Computed values

At the DFT-HSE06 level, Al4NbLa [F-43m] (remark: without LO-TO splitting) shows a top optical phonon of 420 cm-1. According to PBEsol+DMFT, NiRuCaO6 [P312] has a largest lasting moment of a d shell in the paramagnet of 1.384 μB and a largest instantaneous moment of a d shell of 2.076 μB. According to AM05, Al5CoY [P4/mmm] has an energy of formation of -0.46 eV/atom. At the DFT-r2SCAN level, orthorhombic PdTi martensite (+1.12% shear strain between [001] and [100]) shows a density of states within about 0.2 eV of the Fermi level of 1.049 states/eV per atom, a mean Fermi velocity of 3.223 10⁵ m/s, an energy relative to the unstrained cell of 0.171 meV/atom and a shear stress of 0.363 GPa. At the DFT-PBEsol level, AlZr6O [R-3] shows a volume of 19.2 Å³/atom. According to DFT-HSE06, GaAl3N3P [Amm2] (at 6 GPa) has a volume of 12.3 Å³/atom. According to rVV10, beta-arsenic tritelluride (-0.8% biaxial strain in the (0001) plane) has an energy relative to the unstrained cell of 0.887 meV/atom and a mean in-plane stress, positive in tension of -0.622 GPa. According to DFT-PBEsol, MoGaO4F [P4/nmm] has a hole mass (harmonic mean over directions) of 2.335 m_e, a shear modulus (Hill average) of 46.86 GPa, a Young's modulus (Hill average) of 121.7 GPa, an elastic constant C11 of 219.8 GPa and an elastic constant C12 of 76.42 GPa. According to DFT-PBEsol, W5Au [Cmmm] (on the lattice of Ta5Au) has a lowest optical phonon at the zone centre (negative if imaginary) of -29.77 cm⁻¹. According to PET-OMat-S (machine-learned potential), Mn2La4Ca2ON [I4/mmm] has a bulk modulus of 53 GPa. According to DFT-r2SCAN, ordered Mg0.25Cd0.75Te [P-43m] has a volume of 34.9 Å³/atom. At the DFT-r2SCAN level, Co3V2 [Immm] (at 12 GPa) shows a lowest optical phonon at the zone centre (negative if imaginary) of 135.6 cm⁻¹. According to DFT-r2SCAN, Sr2H2BrI [P4mm] has a hole mass (harmonic mean over directions) of 0.700 m_e. At the DFT-r2SCAN level, SnCu3Rh6Si2 [Immm] shows a density of 10.34 g/cm³, a mean distance to the nearest neighbour of 2.529 Å, a lattice constant a of 4.193 Å, a lattice constant b of 6.003 Å, a lattice constant c of 12.54 Å and a mean distance from Si to its 8 nearest neighbours of 2.534 Å. At the AM05 level, ordered Hg0.375Cd0.625S [R3m] (remark: doubtful: it includes the strain energy of another functional's geometry) shows an energy of formation of -0.41 eV/atom. At the vdW-DF3-opt1 level, Bi2Cd4O [I4/mmm] shows a volume of 23.5 Å³/atom. At the OFR2 level, Na3RbCs2As2 [R-3m] shows a mean electron mass of 0.15 m_e. At the DFT (LDA) level, AlRuBa2O6 [Fm-3m] (+4.5% shear strain between [110] and [001]) (remark: not the ground state) shows a density of states within about 0.2 eV of the Fermi level of 0.441 states/eV per atom, a spin polarisation near the Fermi level of 13.47 % and a largest spin moment on one atom of 1.251 μB. In experiments on TiCu (P4/nmm), the volume is 14.22 Å³/atom (diffraction). According to DFT-HSE06, γ-TiCu [P4/nmm] has a volume of 14.2 Å³/atom. At the evGW0@r2SCAN level, Co3KCs2Se6 [C2/m] (-2.4% biaxial strain in the (100) plane) shows a calculated smallest direct gap of 1.639 eV. At the DFT-r2SCAN level, PdLa2Si3 [Pmm2] (+1% biaxial strain in the (001) plane) (remark: without LO-TO splitting) shows a top optical phonon of 395 cm-1. At the optB88-vdW level, Co2LaB2 [I4/mmm] (at 12 GPa) shows a density of states within about 0.2 eV of the Fermi level of 0.411 states/eV per atom. According to DFT (LDA), CdSn3S4 [P4/mmm] has an energy of formation of -0.50 eV/atom. According to HSE12s, L12 Ir3Ti has a density of states within about 0.2 eV of the Fermi level of 0.485 states/eV per atom and a mean Fermi velocity of 5.684 10⁵ m/s. At the DFT-HSE06 level, Hf3SrBaSe8 [Cm] (on the lattice of BaSrHf3S8) shows a mean distance to the nearest neighbour of 2.641 Å and a mean distance from the Se site to its first shell of neighbours of 2.641 Å. At the DFT-HSE06 level, GaAlIn2N3Sb [Cm] shows a lowest optical phonon at the zone centre (negative if imaginary) of 56.17 cm⁻¹. In the lab, NaTaO3 (perovskite, Pnma) shows a band gap of 4.0 eV (approximate). According to optB88-vdW, cubic sodium tantalum oxide [Pm-3m] has a calculated smallest direct gap of 3.072 eV. At the DFT-r2SCAN level, Ti2Hf2CN3 [P4mm] shows an energy of formation of -1.73 eV/atom. At the DFT-PBEsol level, AcScTeO6 [P312] (-1% uniaxial strain along [0001]) shows a volume of 14.5 Å³/atom. As measured, unstrained Ti2N (P42/mnm) has a density of 4.91 g/cm³ (X-ray density). As measured, unstrained Ti2N (δ', I41/amd) has a = 4.14, c = 8.805 Å (298 K, nominal composition, outside single-phase range). At the DFT-r2SCAN level, delta′-dititanium nitride [I4_1/amd] (+2% biaxial strain in the (001) plane) shows a lattice constant a of 4.211 Å, a lattice constant c of 8.746 Å, a density of 4.699 g/cm³, a mean distance to the nearest neighbour of 2.031 Å, a shortest distance from N to its first shell of neighbours of 2.031 Å and a longest distance from N to its first shell of neighbours of 2.111 Å. According to AM05, L12 TiPd3 [Pm-3m] (+1.5% biaxial strain in the (111) plane) (remark: doubtful: the average over energy may be far from the value at the Fermi level itself, and can even change the other way) has a density of states within about 0.2 eV of the Fermi level of 0.615 states/eV per atom. At the HISS level, Co2Gd2SiGe5 [Amm2] shows a density of states within about 0.4 eV of the Fermi level of 0.223 states/eV per atom, a spin polarisation near the Fermi level of 0.18 %, a largest spin moment on one atom of 7.096 μB and an energy of mixing from GdCoSi3 and GdCoGe3 in the I4mm structure of 12.61 meV/atom.